DFT results

With GGA-PBEsol, we obtain for CsCl-type magnesia (at 16 GPa) an average volume per atom of 8.3 Å³ per atom. When MgO (Fm-3m) at ambient pressure is measured, the volume is 9.35 Å³/atom (300 K, diffraction).
Calculations on KAl₆ in Pm-3m with N12 yield an average volume per atom of 33.6 Å³ per atom.